Calculated properties

Li₄MgGe(10-10) surface (P-3m1, trigonal) by DFT (r2SCAN) => surface energy 0.6 J/m2
LiPbCl₃ (R3c, rhombohedral) by DFT (r2SCAN) => formation energy -1.6 eV/atom
CuCd₂AlSe₄ (Cm, monoclinic) by DFT (r2SCAN) => net magnetic moment 0.0 μB/atom
pseudocubic Si3P4 (P-43m) by LAK => volume 19 Å³/atom
ordered CdTe₀.₈S₀.₂ (P3m1, trigonal) by r2SCAN+rVV10 => bulk modulus 45 GPa
Ca₈Bi₄H₂O (I4/mmm, tetragonal) by r2SCAN+rVV10 => volume 25 Å³/atom
ZrP₂O₇ (Pnnm, orthorhombic) by G0W0 with spin-orbit coupling => computed band gap 7.7 eV
HoTiO3Cl (C2/m) by r2SCAN+rVV10 => bulk modulus 110 GPa
alpha-NaSbS₂(22-1) surface by r2SCAN+rVV10 => surface energy 0.4 J/m2
Co3Zn5 (Cmmm) by DFT (r2SCAN) => formation energy 0.0 eV/atom
CaMoO3 (Pnma) by r2SCAN+U => volume 12 Å³/atom; vs observed: volume = 11.84 Å³/atom (diffraction)
alacranite (As₈S₉) (P2/c, monoclinic) by G0W0 with spin-orbit coupling => computed band gap 2.8 eV